Simulation summary

| Crystal | Symmetry | Case | Method | Result | lab value |
|---|---|---|---|---|---|
| Li$_{3}$Mn$_{2}$GeAs | P4mm, no. 99 | - | DFT (r2SCAN) | mass per unit volume 4.10 g cm⁻³; energy of cohesion 3.06 eV atom⁻¹ | - |
| NiMnF$_{6}$ | R$\bar{3}$, no. 148 | - | r2SCAN+U | energy of antiparallel relative to parallel spins with identical cell and atomic positions 5.8 meV per magnetic atom; change in E$_{AFM}$ − E$_{FM}$ per 1% volume expansion 0.69 meV per magnetic atom; volume change on going from antiparallel to parallel spin order 0.65 %; moment magnitude with parallel spin alignment relative to that with antiparallel alignment 1.01; magnitude of the change in the energy difference between parallel and antiparallel spin configurations on 1% volume expansion 0.69 meV per magnetic atom; magnitude of the critical volume strain for the energy crossover of the two magnetic orderings 7.0 % | - |
| TiNI | Pca2$_{1}$, no. 29 | - | r2SCAN+rVV10 | computed offset of the lowest direct gap above the band gap E$_{g}$ in a free-standing single layer 0.06 eV; ionisation energy of a free-standing layer 6.32 eV; work function difference ΔΦ between the two faces of a free-standing layer 0.00 eV; computed bulk-to-monolayer band-gap widening 0.13 eV; 2D magnetization M$_{2D}$ of a freestanding layer 0 μB per nm² | - |
| NaPb2IO6 | P21/c | - | DFT (r2SCAN) | magnetic moment 0.00 μB per atom | - |
| Rh4Pt2BeAl6 | R-3m | - | DFT (r2SCAN) | atomic volume 13.8 Å³/atom | - |
| Cu$_{2}$Ni$_{3}$O$_{5}$ | C2/m, no. 12 | - | PBE+U | computed VBM–CBM gap 0.18 eV | - |
| Hf$_{3}$Ni$_{2}$Os$_{3}$B$_{2}$ | Cmmm, no. 65 | - | DFT (r2SCAN) | magnetic moment 0.00 μB per atom | - |
| CdPdCl$_{6}$ | R3, no. 146 | - | r2SCAN+rVV10 | atomic volume 24.3 Å³/atom | - |
| Na2HgSe4 | I-42d | - | DFT (r2SCAN) | computed min. direct gap 1.28 eV | - |
| Ca$_{3}$BiN | P6$_{3}$/mmc, no. 194 | nonmagnetic calculation | DFT (PBE) | atomic volume 25.4 Å³/atom | Ca3BiN (Pm-3m): volume = 23.36 Å³/atom (diffraction) |
| spinel MgMn$_{2}$O$_{4}$ | I4$_{1}$/amd, no. 141 | - | r2SCAN+U | energy above the convex hull of competing phases -5 meV per atom | - |
| Tl$_{2}$Hg$_{3}$Se$_{3}$S | P$\bar{1}$, no. 2 | - | r2SCAN+rVV10 | formation enthalpy -0.33 eV atom⁻¹ | - |
| Tl$_{3}$SnF$_{5}$ | Cmcm, no. 63 | - | hybrid DFT (HSE06) | computed VBM–CBM gap 3.52 eV | - |
| CuNbS$_{2}$ | P$\bar{3}$m1, no. 164 | - | DFT (r2SCAN) | formation enthalpy -0.81 eV atom⁻¹ | - |
| ZrS$_{2}$Cl$_{2}$ | C2/m, no. 12 | - | DFT (PBE) | mass per unit volume 2.64 g cm⁻³; energy above the convex hull of competing phases -1 meV per atom; energy of cohesion 4.46 eV atom⁻¹ | - |
| Cs2TlF5 | Immm | - | DFT (r2SCAN) | formation enthalpy -2.50 eV atom⁻¹ | - |